First-principles data

At the DFT (r2SCAN) level, tetragonal BaCa₂InO₄F in I4/mcm, tetragonal (fixed BaCa₂GaO₄F cell) shows a theoretical smallest direct gap of 4.036 eV. According to HSE06@PBE, c-zirconia has a theoretical smallest direct gap of 5.705 eV. As measured, ZrO2 (monoclinic, P21/c) has a smallest direct gap of 5.3 eV (electron energy loss spectroscopy). According to hybrid DFT (HSE06), monoclinic CaSiP₂O₈ in C2/c, monoclinic has a theoretical smallest direct gap of 7.998 eV. At the sX-LDA level, K2TeCl4I2 in I4/m shows a theoretical smallest direct gap of 2.554 eV. At the DFT (r2SCAN) level, hexagonal manganese telluride in P6₃/mmc, hexagonal ((0001) in-plane biaxial strain of +1%) shows a theoretical smallest direct gap of 0.902 eV. As measured, unstrained MnTe (NiAs type, P63/mmc) has a smallest direct gap of 1.3 eV (approximate). According to GW (G0W0 from PBE), tetragonal ordered Cs₀.₅Rb₀.₅H in P4/mmm, tetragonal ((110) in-plane biaxial strain of -2.4%) has a theoretical smallest direct gap of 4.712 eV. According to GW (G0W0 from r²SCAN), hexagonal Zn₃S₂Se in P6₃mc, hexagonal (pressure: 2 GPa) has a theoretical smallest direct gap of 3.118 eV and a median energy of the optical transitions of 7.538 eV. According to HSE06+D3(BJ), monoclinic C₁₈H₁₀Br₂N₂O₄ in P2₁/c, monoclinic (pressure: 0.5 GPa) has a theoretical smallest direct gap of 2.367 eV. At the r²SCANh level, rhombohedral strontium hexafluorozirconate in R3̄, rhombohedral shows a theoretical smallest direct gap of 8.938 eV. At the DFT-PBEsol level, orthorhombic Al₅Sb₃Te₃ in Pmm2, orthorhombic ((001) in-plane biaxial strain of +0.5%) shows a theoretical smallest direct gap of 0.760 eV. At the DD-r²SCANH level, trigonal SrTlO₆I in P312, trigonal (uniaxial [11̄00] strain of -3%) shows a theoretical smallest direct gap of 4.673 eV. At the r²SCAN50 level, C10H12O8 in P-1 shows a theoretical smallest direct gap of 7.832 eV. According to HSE06+D3(BJ), monoclinic C₈H₈BrNO₂ in P2₁, monoclinic (under +6.75% shear between [100] and [010]) has a theoretical smallest direct gap of 3.580 eV. According to vdW-DF-cx, n = 2 Ruddlesden–Popper Sr₃Ti₂O₇ ((100) in-plane biaxial strain of +0.75%) has a theoretical smallest direct gap of 2.242 eV. According to HSE06+D3(BJ), monoclinic C₂I₄O₂Pt₂ in C2/c, monoclinic ((010) in-plane biaxial strain of +0.8%) has a theoretical smallest direct gap of 2.633 eV. At the M06-SX level, wolframite-type magnesium tungstate in P2/c, monoclinic ((001) in-plane biaxial strain of -0.5%) shows a theoretical smallest direct gap of 5.688 eV. In experiments on unstrained MgWO4 (wolframite, P2/c), the band gap is 4.06 eV (direct, optical absorption). At the DFT (r2SCAN) level, monoclinic Al₇P₆Sb in Cm, monoclinic (pressure: 0.5 GPa) shows a theoretical smallest direct gap of 0.845 eV. According to vdW-DF, monoclinic C₁₂H₈AgN₅O₃ in C2, monoclinic has a theoretical smallest direct gap of 1.603 eV. According to hybrid DFT (HSE06), γ-Ba₄Ta₂O₉ in P6₃/m, hexagonal (uniaxial [11̄00] strain of +2.4%) has a theoretical smallest direct gap of 5.622 eV, an energy relative to the unstrained cell of 3.113 meV/atom and a uniaxial stress, positive in tension of 2.263 GPa. According to DD-r²SCANH, C10H18 in P21/c has a theoretical smallest direct gap of 9.625 eV. At the DFT-PBEsol level, ZnSb2O6 in C2 (on the lattice of ZnV2O6) (remark: doubtful: the cells may differ in a second way, such as a distortion that only some of them made, so their differences needn't come from the stated change) shows a theoretical smallest direct gap of 1.043 eV. Measurements on unstrained ZnSb2O6 (P42/mnm) find a band gap of 3.31 eV (single crystal, 295 K, UV-vis absorption edge). According to HSE06+D3, monoclinic titanium trisulfide in P2₁/m, monoclinic has a theoretical smallest direct gap of 1.078 eV and a hole mass (harmonic mean over directions) of 0.639 m_e. Experimentally, it has a band gap of 1.3 eV and a hole mass of 0.95 m_e (along b, nano-ARPES). According to DFT-PBEsol, Sr2Ca2SbBiSe in I4mm (on the lattice of Ba2Ca2SbBiSe) has a theoretical smallest direct gap of 0.664 eV. According to RS-DDH, Cu2ZnBr2I2 in P1 has a theoretical smallest direct gap of 3.318 eV.